Simulation summary

## Au2InSn2Si3 (Pmma)
r²SCAN results
theoretical density: 7.43 g/cc
energy above the convex hull of competing phases: 189 meV atom⁻¹
cohesive energy Ec: 3.64 eV atom⁻¹
Fermi-level density of states: 0.25 per eV per atom

## Lu2MoO5 (P4/m)
r²SCAN results
modulus of rigidity (G): 68 GPa
Young's modulus of elasticity: 181 GPa

## Al2SiO5 (Cc)
r²SCAN results
theoretical electronic band gap: 6.89 eV
measured: Al2SiO5 (Pnma): band gap 9.1 eV (single crystal, XPS valence edge plus core-level electron energy loss onset)

## ScCr6IrTe12 (P-31m), (2-1-12) surface plane
r²SCAN results
E_vac − EF: 4.97 eV